Simulation summary

Compound; Space group; Case; Functional; Remark; CBM effective mass [m_e]; experiment
ScAlN2; P3m1; -; DFT (LDA); doubtful; 1.26; -
Rb2SnF6; P-3; -; DFT-PBE; -; 0.70; -
InBN2; Pmmn; -; DFT (LDA); -; 0.25; -
Li2MnSnS4; I-42m; -; DFT-PBE; doubtful; 0.80; -
2H-WSe2; -; -; DFT (LDA); -; 0.52; -
Cd2SeSO8; Amm2; -; DFT-PBEsol; -; 0.40; -
21R-SiC; -; +4.5% strain applied along the [0001] axis; DFT-PBEsol; -; 0.53; unstrained SiC (alpha, wurtzite, P63mc): electron mass 0.6 m_e (300 K)
ZrSn2SiO8; P3m1; on the lattice of TiSn2SiO8; DFT-r2SCAN; -; 0.74; -
LiBi2NbO6; Pm; under biaxial strain of +3% in the (010) plane; DFT-PBEsol; doubtful; 1.07; -
alpha-Ga2O3; R-3c; +2% strain applied along the [0001] axis; GLLB-SC; -; 0.27; Ga2O3 (alpha (corundum, rhombohedral), R-3c): electron mass 0.316 m_e (film, along c, infrared ellipsometry)
Ge3Si3N8; P-6; under biaxial strain of +3.6% in the (0001) plane; GLLB-SC; -; 0.32; -
Ta2NbVO10; Pm; under biaxial strain of -1% in the (100) plane; DFT-r2SCAN; -; 2.06; -
Cs3LuCl3Br3; R3m; -; DFT-PBE; -; 0.41; -
BiSbSe3; Cc; under biaxial strain of -2% in the (100) plane; DFT-PBE; -; 0.25; -
GaAl2Sb3; Imm2; -; DFT-r2SCAN; -; 0.16; -
Sc8AlInN10; R-3m; -; DFT (LDA); doubtful: the gap is so narrow that the bands may be inverted; 0.31; -